compound  symmetry  functional  remark  result  measured
orthorhombic NaNbO3  Pna2_1, no. 33  DFT-LDA  -  mean atomic volume 11.4 A^3/atom  NaNbO3 (Pbcm): volume = 11.88 Å³/atom (diffraction)
NaCl-type NaBr  -  PBE0  -  calculated band-gap energy 6.03 eV  band gap = 7.5 eV (NaCl structure, approximate value)
CsBiZr2O6  P4/mmm  HSE06@PBE  -  calculated band-gap energy 3.52 eV  -
MnNi2Cu  Cmmm  MACE-MPA-0 (machine-learned potential)  not the ground state  formation energy -0.02 eV per atom  -
orthorhombic YAlN2  Pmmn, no. 59  DFT (PBEsol)  -  mean atomic volume 11.5 A^3/atom  -
rhombohedral As3InS3Se3  R3m, no. 160  PET-OMAD-S+D3(BJ) (machine-learned potential)  -  formation energy -0.26 eV per atom  -
orthorhombic MnFe2PtB2  Cmm2, no. 35  r2SCAN meta-GGA  doubtful  mean atomic volume 10.4 A^3/atom  -
Ni2Cu5  R-3m  r2SCAN meta-GGA  -  average DOS within approximately ±0.2 eV of the Fermi level 0.507 states/eV per atom  -
tetragonal ScAsO4  I-4, no. 82  MACE-MPA-0 (machine-learned potential)  -  Hill shear modulus 10.64 GPa; Young's modulus E in the Hill approximation 27.49 GPa; C11 42.18 GPa; C12 2.64 GPa; C13 17.69 GPa; C33 41.34 GPa  -
NaAlSi2O6 jadeite  -  PBE+D3(BJ)  -  hole effective mass (harmonic mean over directions) 2.691 m0  -
Pb2TiSnO6  Pmm2  DFT-LDA  -  mean atomic volume 12.7 A^3/atom  -
InSbTeSe  Ima2  DFT (PBEsol)  -  average DOS within approximately ±0.2 eV of the Fermi level 0.376 states/eV per atom  -